[r²SCAN] PuCmFe4 (P-3m1, trigonal): formation energy per atom = 0.0 eV/atom
[r2SCAN+D4] HfZrPt2GeSi (P2_1/m, monoclinic): density = 12.78 g cm⁻³, total density of states (TDOS) at E_F = 0.069 per eV per atom
[r2SCAN+U+rVV10] Fe3O3(PO4)·3H2O (P1, triclinic): incompressibility = 62 GPa
[r2SCAN+rVV10] Th2GaAs (I4_1/amd, tetragonal): formation energy per atom = -1.0 eV/atom
[r2SCAN+rVV10] Sc2SnSe5 (P-1): volume = 26 Å³/atom
[r²SCAN] Bi2IrTe5 (P-1, triclinic): volume = 33 Å³/atom
[PBEsol+DMFT at 600 K, paramagnetic] Ba2LaRuNb4O15 (P4/mbm, tetragonal), double counting: following, bands: pbesol, kelvin: 600: PM-state E_gap (DMFT) = 0.0 eV, DMFT mass enhancement = 1.45, coefficient of the T-linear electronic heat capacity per formula unit in DMFT = 8.2 mJ/(mol K²), DMFT long-time local moment along one axis in the paramagnetic state, maximum over sites = 0.33 μ_B, largest equal-time local moment along one axis in DMFT = 1.37 μ_B
[HSE] diboron trioxide (Cc, monoclinic): calculated band gap E_g = 8.1 eV [measured: B2O3 (amorphous): optical gap = 7.2 eV (UV absorption edge)]
[r2SCAN+U] LiCuMg3Ni3O8 (C2/m, monoclinic): density = 5.18 g cm⁻³, energy relative to competing phases = 40 meV atom⁻¹, total density of states (TDOS) at E_F = 0.16 per eV per atom
[r2SCAN+U] Co2IrO4 (Pmn21): magnetic moment = 0.0 μB per atom
[r²SCAN] Y5C3As (Cmcm, orthorhombic): magnetic moment = 0.0 μB per atom
[r2SCAN+rVV10] tellurium(IV) oxide (P2_1/c, monoclinic): volume = 16 Å³/atom [measured: TeO2 (P41212): volume = 14.70 Å³/atom (diffraction)]